First-principles data

Q: What does r2SCAN+U give for CrTiNbO6 [P4_2nm]?
A: The largest atomic moment is 2.41 μB, the magnetisation is 0.00 T and the lead of parallel spins over the best other order is -4 meV per magnetic atom.

Q: What does r2SCAN+rVV10, harmonic give for chalcopyrite AgGaTe2?
A: The root-mean-square displacement of Te along one axis at 298 K by r2SCAN with dispersion forces is 0.1249 Å.

Task: estimate the an optimally tuned hybrid (PBE-based, with a spin-orbit correction) result for CdAs2 [I4122].
Answer: calculated excess of the least direct gap over the band gap, by the optimally tuned hybrid 0.56 eV

Q: What does HSE06 hybrid DFT give for YAP (YAlO3)?
A: The calculated least direct gap is 7.36 eV and the calculated band gap with spin-orbit coupling is 7.34 eV.

Task: estimate the r2SCAN meta-GGA result for the (010) surface of Ag2CdSiSe3S [Pc].
Answer: ionization potential 5.8 eV

Task: estimate the r2SCAN meta-GGA result for a (010) slab of BiNbO4 [Pnna].
Answer: surface energy 0.7 J/m2

Q: What does Boltzmann equation in r2SCAN give for Sr2GeO4 [I4/mmm]?
A: The share of the lattice thermal conductivity that is tunnelling between modes in r2SCAN at 300 K is 3.25 %, the ratio of the best direction's lattice thermal conductivity to the worst's at 300 K by the Boltzmann equation in r2SCAN is 1.22, the lattice thermal conductivity in its worst direction at 300 K by the Boltzmann equation in r2SCAN is 8.40 W/(m K), the mean width of the phonons, as a share of their frequency, in r2SCAN at 300 K is 2.2 % and the mean lattice thermal conductivity at 300 K by the Boltzmann equation in r2SCAN is 9.66 W/(m K).

Task: estimate the HSE06 hybrid DFT result for Zn2TiON2 [Cmc2_1].
Answer: calculated band gap 3.7 eV

Q: What does r2SCAN with independent particles and HSE06's gap, where absorption reaches 1 per μm give for ecandrewsite (ZnTiO3) (gap: HSE06, wavelength: 589, thickness: 500) (remark: by direct transitions alone, 0.11 eV above the indirect gap)?
A: The photon energy at which absorption reaches 1 per μm is 4.93 eV.

Q: What does r2SCANh give for Pb5Zr2Ti3O15 [Pmm2]?
A: The electronic permittivity is 5.50, the lowest optical vibration at Γ is 10 cm⁻¹ and the highest vibration at Γ, with the longitudinal shift is 839 cm⁻¹.

Q: What does HSE06+D3 give for Zn(OH)Cl [P6_3mc]?
A: The calculated band gap is 4.5 eV.

Task: estimate the phonons at Γ and the response to a field (r2SCAN+rVV10) result for 1T-HfS2 [P-3m1].
Answer: static permittivity, as AMSET was given it 25.3 and polar phonon's effective energy 39 meV

Q: What does r2SCAN+rVV10 give for NaSn4Se8 [R-3m]?
A: The shear modulus is 16 GPa and the Young's modulus is 40 GPa.

Q: What does r2SCAN meta-GGA give for SrPtO3 [Pm-3m]?
A: The width of the hyperbolic range of photon energy is 0.00 eV, the chroma C* is 40, the lightness L* is 62.2, the redness a* is 17, the yellowness b* is 36 and the least plasma energy over polarisations is 4.28 eV.

Task: estimate the r2SCAN meta-GGA result for V6FeGe [Pm-3].
Answer: volume 13 Å³/atom

Task: estimate the r2SCAN+rVV10 result for a (110) slab of eulytite (Bi4Si3O12).
Answer: surface energy 1.0 J/m2

Q: What does r2SCAN+U give for SrCoF5 [P21/c]?
A: The density is 4.36 g/cm³ and the energy above competing phases is -29 meV/atom.

Q: What does r2SCAN meta-GGA give for Zr2WSi2 [P4/mbm]?
A: The formation energy is -0.8 eV/atom.

Task: estimate the r2SCAN+rVV10 result for Nb2O2(SO4)3 [Pna2_1].
Answer: density 3.36 g/cm³, energy above competing phases -58 meV/atom and cohesive energy 5.21 eV/atom

Q: What does r2SCAN meta-GGA give for CaAgVO4 [Pnma]?
A: The volume is 14 Å³/atom.
Experimentally, it has a volume of 13.83 Å³/atom (diffraction).

Task: estimate the r2SCAN meta-GGA result for CaCd2O3 [Immm].
Answer: volume 13 Å³/atom

Task: estimate the DFT (PBEsol) result for HfCuSiAs [P4/nmm].
Answer: volume 15 Å³/atom

Task: estimate the r2SCAN meta-GGA result for MoMn2B4 [Immm].
Answer: largest atomic moment 2.21 μB, magnetisation 0.83 T, size of the spin polarisation at Fermi level 23 % and lead of parallel spins over the best other order 13 meV per magnetic atom

Q: What does the bands' velocities (r2SCAN, with PBEsol's spin-orbit correction) give for SrTa7O9 [P4/mmm]?
A: The plasma energy in r2SCAN is 2.78 eV.

Q: What does strained cells' stresses (r2SCAN+rVV10) give for Rb2Sn2S3 [I2_13]?
A: The longitudinal modulus, as AMSET was given it is 18 GPa.

Q: What does Boltzmann equation in r2SCAN+rVV10, with P's mass set to 119 give for BaSn2P2 [R-3m] (temperature: 300, mass of: P, mass: 119.0) (remark: without scattering by electrons)?
A: The mean lattice thermal conductivity at 300 K by the Boltzmann equation in r2SCAN, with one element's mass changed is 3.77 W/(m K), the lattice thermal conductivity in its best direction at 300 K by the Boltzmann equation in r2SCAN, with one element's mass changed is 4.31 W/(m K), the lattice thermal conductivity in its worst direction at 300 K by the Boltzmann equation in r2SCAN, with one element's mass changed is 2.68 W/(m K), the ratio of the best direction's lattice thermal conductivity to the worst's at 300 K by the Boltzmann equation in r2SCAN, with one element's mass changed is 1.61, the mean lattice thermal conductivity with one isotope of each element at 300 K by the Boltzmann equation in r2SCAN, with one element's mass changed is 3.81 W/(m K) and the lattice thermal conductivity along a at 300 K by the Boltzmann equation in r2SCAN, with one element's mass changed is 4.31 W/(m K).

Task: estimate the r2SCAN meta-GGA result for a (111) slab of CuAl2-type Mn2B.
Answer: work function 4.4 eV

Q: What does r2SCAN+rVV10 give for L21 ScNi2Al?
A: The ratio of the second-greatest to the greatest of the three principal plasma energies is 1, the share of sunlight that a flat surface absorbs is 41 %, the transmittance of daylight through a film 10 nm thick is 38 %, the plasmonic quality −ε1/ε2 at 633 nm is 0.00, the reflectance at 633 nm is 39 % and the contrast of the reflectance between polarisations at 633 nm is 0 points.

Task: estimate the r2SCAN+rVV10 result for KBaZn4As4 [P4/mmm].
Answer: bulk modulus 43 GPa

Q: What does r2SCAN meta-GGA give for Cs2MnFe(CN)6 [Fm-3m]?
A: The largest atomic moment is 4.22 μB, the magnetisation is 0.20 T and the lead of parallel spins over the best other order is 1 meV per magnetic atom.

Task: estimate the the Boltzmann equation for a metal (on r2SCAN's electron-phonon coupling, with PBEsol's spin-orbit correction) result for PbTi3N2 [P63/mmc].
Answer: mean free path of electrons at 300 K in r2SCAN, with any correction for spin-orbit coupling 2.2 nm, phonon-limited resistivity at 300 K in r2SCAN, with any correction for spin-orbit coupling 50.21 μΩ cm, resistivity at 300 K of a square wire 8 nm wide in r2SCAN, with any correction for spin-orbit coupling 47.5 μΩ cm, Drude lifetime of the electrons at 300 K 4.84 fs, ratio of the highest to the lowest resistivity by direction in r2SCAN, with any correction for spin-orbit coupling 2.55 and phonon-limited resistivity at 300 K along the best direction in r2SCAN, with any correction for spin-orbit coupling 40.04 μΩ cm

Task: estimate the r2SCAN meta-GGA result for polar orthorhombic ZrO2.
Answer: calculated least direct gap 4.51 eV
In the lab, ZrO2 (monoclinic, P21/c) shows a smallest direct gap of 5.3 eV (electron energy loss spectroscopy).